Computed values

compound & space group & system & theory & calculated E$_{g}$^dir [eV] & measured \\
\hline
Sr$_{2}$ZnBiAs & Cmc2$_{1}$ & - & r2SCAN+D4 & 0.695 & - \\
YTaN$_{2}$O & Pmc2$_{1}$ & - & HSE06 & 3.046 & YTaN2O (alloy, Pnma): band gap = 2.1 eV (diffuse reflectance) \\
hexagonal CdS & - & biaxial ε$_{∥}$ = +3%, (0001) plane & LDA & 0.944 & unstrained CdS (P63mc): band gap = 2.58 eV (at 1.3 K) \\
anatase HfO$_{2}$ & I4$_{1}$/amd & at a pressure of 3 GPa & r2SCAN0 & 7.610 & HfO2 (phase not stated) at ambient pressure: smallest direct gap = 5.9 eV \\
GeSn$_{3}$O$_{8}$ & Pmmm & - & LDA & 0.730 & - \\
chalcopyrite CdSnAs$_{2}$ & - & - & HSE06 & 0.282 & band gap = 0.26 eV (chalcopyrite, 0 K) \\
CdHg$_{2}$ZnTe$_{4}$ & Pmm2 & - & r2SCAN0 & 1.666 & - \\
Co$_{4}$P$_{4}$SeS$_{3}$ & R3 & biaxial ε$_{∥}$ = +1.2%, (10$\bar{1}$0) plane & GW (G₀W₀@r2SCAN) & 1.975 & - \\
GaAl$_{2}$P$_{3}$ & C222$_{1}$ & - & evGW0@r2SCAN & 2.252 & - \\
RbIF$_{2}$ & P6$_{3}$/mmc & - & r2SCAN & 2.547 & - \\
In$_{2}$Ga$_{4}$PAs$_{5}$ & Pmm2 & - & TM & 0.491 & - \\
H4SnP2F2 & C2/m & -1% biaxial strain in the (001) plane & LDA & 1.274 & - \\